{"compound": "TiGe2O6", "space_group": "C2", "system": "+3% uniaxial strain along [001], other dimensions held", "method": "optB88-vdW", "mean electron mass [m_e]": 1.48}
{"compound": "Mg17La2", "space_group": "P63/mmc", "system": "-1% biaxial strain in the (11-20) plane", "method": "PBE", "strain normal to the (11-20) plane [%]": 0.538}
{"compound": "anhydrous lithium hydroxide", "space_group": "P4/nmm", "system": "-1.5% uniaxial strain along [100]", "method": "PBE+D3(BJ)", "lowest optical phonon at the zone centre (negative if imaginary) [cm⁻¹]": 286.4, "mean electronic relative permittivity": 2.374, "long-wavelength refractive index (mean over directions)": 1.541, "measured": "unstrained LiOH (P4/nmm): refractive index = 1.464 (at 589 nm)"}
{"compound": "HfTiGeSi3", "space_group": "C2", "system": "+0.5% uniaxial strain along [100]", "method": "PET-OMAD-S (machine-learned potential)", "volume [Å³/atom]": 15.3}
{"compound": "HfNbN2", "space_group": "P-6m2", "method": "PBE", "density of states within about 0.2 eV of the Fermi level [states/eV per atom]": 0.349, "mean Fermi velocity [10⁵ m/s]": 4.525}
{"compound": "Li6CoBi2", "space_group": "P-62m", "method": "LDA", "remark": "doubtful: it includes the strain energy of another functional's geometry", "energy of formation [eV/atom]": -0.09}
{"compound": "CdMnSSe", "space_group": "R3m", "method": "PBEsol", "remark": "not the ground state; doubtful", "density of states within about 0.2 eV of the Fermi level [states/eV per atom]": 0.162, "spin polarisation near the Fermi level [%]": 43.99}
{"compound": "ordered Zr0.5Ti0.5N", "space_group": "P4/mmm", "method": "rSCAN", "density of states within about 0.2 eV of the Fermi level [states/eV per atom]": 0.426, "mean Fermi velocity [10⁵ m/s]": 7.147}